Simulation summary

* YAG (Y3Al5O12) (Ia-3d): r2SCAN length of lattice vector a 12.011 Å; vs measured: a = 11.99 Å (293 K, diffraction)